DFT results

We ran PET-OMAD-S (machine-learned potential) on the (110) facet of ZrSi2-type hafnium disilicide (14.3 Å thin film) and found that its specific surface energy is 1.98 J/m². When the (010) facet of Fe3Ni [#65] (5.8 Å thin film) is calculated with GGA-PBEsol, the specific surface energy is 2.63 J/m². We ran revTPSS on α-trisilicon tetranitride [#159] and found that its theoretical largest energy gap near the Fermi level is 4.655 eV and its theoretical E_gap (HOMO-LUMO) is 4.655 eV. Measurements on it find an optical gap of 5.6 eV (powder, diffuse reflectance edge). When the (100) facet of Si2CGe [#31] (11.7 Å thin film) is calculated with r²SCAN, the electron affinity is 4.82 eV.